With DFT-LDA, we obtain for DyLaCdZn (space group F-43m, cubic) a net spin moment of 1.18 μB/atom.
Calculations on the (11-20) surface of HgZnTe2 (space group P3m1) (9.0 Å film) with HSE06 hybrid DFT yield a theoretical minimum direct band gap of 1.876 eV.
With DFT-LDA, we obtain for the (11-20) surface of In3P2As (space group P3m1) (8.3 Å film) a VBM depth below vacuum of 5.28 eV.
Calculations on beta-CuGaO2(100) surface (d_slab = 13.3 Å) with HSE06 hybrid DFT yield a theoretical minimum direct band gap of 1.171 eV. As measured, bulk CuGaO2 (Pna21) has a band gap of 1.47 eV (powder, diffuse reflectance absorption edge).
With DFT-LDA, we obtain for Hg3Zn2SeTe4 (space group R3m, rhombohedral) (remark: doubtful: it includes the strain energy of another functional's geometry) an E_form of -0.24 eV atom⁻¹.
With GGA-PBEsol, we obtain for β-GaAlO3(100) surface (d_slab = 6.0 Å) (remark: doubtful: it includes the strain energy of another functional's geometry) a specific surface energy of 0.55 J/m2.
Calculations on ordered Ga0.5Al0.5P(11-20) surface (space group P3m1, trigonal) (d_slab = 3.8 Å) with rSCAN yield a VBM depth below vacuum of 6.17 eV.
With PBE+D3(BJ), we obtain for B1 MgO(110) surface (d_slab = 16.5 Å) (remark: doubtful: it includes the strain energy of another functional's geometry) a specific surface energy of 2.67 J/m2. Experimentally, MgO (Fm-3m) has a mean surface energy of 1 J/m² (298 K, in vacuum).
With PET-OMat-S (machine-learned potential), we obtain for TiMoN (space group P3m1) a bulk modulus K of 224 GPa.
With GGA-PBEsol, we obtain for Ge substituting for P in Al4PAs3 (space group Amm2) (1 in 8) a length of lattice vector a of 3.983 Å, a lattice parameter b of 7.952 Å, a cell parameter along the c axis of 11.28 Å, a ⟨d⟩ from the doped site to its 4 NNs of 2.442 Å and a ΔV_atom/V_atom of 0.496 %.
With WC, we obtain for a film, in (010) orientation, of InSn (≈10-Å-thick layer, film plane {110} in the underlying cubic frame, outermost In exchanged for Cd) a workfunction of 3.90 eV.
With rev-vdW-DF2, we obtain for the neutral V_Sb defect (next to 6 Se) in Sb2Se2Te (space group R3m, rhombohedral) (periodic cell with 35 atoms) a theoretical maximum bandgap in the neighbourhood of the Fermi energy of 0.400 eV and a theoretical gap between the highest occupied and lowest unoccupied levels of 0.000 eV.